cubic BaF2 (Fm-3m) by r2SCAN+rVV10 => formation energy -4.22 eV atom⁻¹ [measured: formation enthalpy = -1192 kJ/mol (cubic)]
K3AlO3 (C2/m) by r2SCAN => net spin moment 0.00 μB per atom
Rb2CeO3 (Cmc21) by HSE06 => computed E_g 4.00 eV
Mg2MnGa3 (Cmcm) by r2SCAN => crystallographic density D_x 5.11 g/cm³, formation energy ΔE_cp relative to the most competing phases -10 meV/atom, cohesive energy per atom 2.73 eV atom⁻¹, DOS(E_F) 0.32 per eV per atom
Pt9Cu3B5 (P-62m) by r2SCAN => volume 12.3 Å³ per atom
Au6Ga5 (Cm) by r2SCAN => crystallographic density D_x 12.78 g/cm³, formation energy ΔE_cp relative to the most competing phases 111 meV/atom, cohesive energy per atom 3.23 eV atom⁻¹, DOS(E_F) 0.32 per eV per atom
GeTe2 (P-3m1) by r2SCAN+rVV10 => volume 27.1 Å³ per atom
MoF3 (R-3c), transition: Néel by HSE06 fit to orders, Monte Carlo => T_N from exchange constants fitted to HSE06 energies of spin configurations 80 K [measured: Néel temperature = 185 K]